Within DFT (LDA), the RuTi3 (010) surface in Immm (8.9 Å slab) is found to have a density of electronic states g(E) within roughly 0.2 eV on either side of the Fermi level of 1.158 states/eV per atom. Within DFT-PBEsol, the (11-20) surface of Nb2AuC in R3m (6.2 Å film) is found to have a surface energy γ of 2.4 J/m2. Within MS1, Sc2Te3 in P21/m (remark: doubtful: it includes the strain energy of another functional's geometry) is found to have an E_form of -1.3 eV atom⁻¹. A tin atom occupying a silicon lattice site in Sr3SiO in Pnma (sublattice concentration 1/8) was studied in CAM-B3LYP, where its calculated maximum gap around the Fermi energy equals 3.446 eV and its calculated occupied-unoccupied gap equals 3.446 eV. In experiments on undoped Sr3SiO (Pnma), the band gap is 0.84 eV (powder, diffuse reflectance). Within SG4, the In2GeSTe2 (110) surface in I4mm (11.8 Å slab) is found to have a work function φ of 4.1 eV. Sn2SrGe2 in P-3m1 was studied in DFT-HSE06, where its density of electronic states g(E) within roughly 0.2 eV on either side of the Fermi level equals 0.218 states/eV per atom. MgYCo4 in F-43m was studied in SevenNet-l3i5 (machine-learned potential), where its E_form equals -0.2 eV atom⁻¹. Within DFT-r2SCAN, the Fe3VTa2 (10-10) surface in P63/mmc (12.6 Å slab) (remark: doubtful: it includes the strain energy of another functional's geometry) is found to have a surface energy γ of 3.0 J/m2.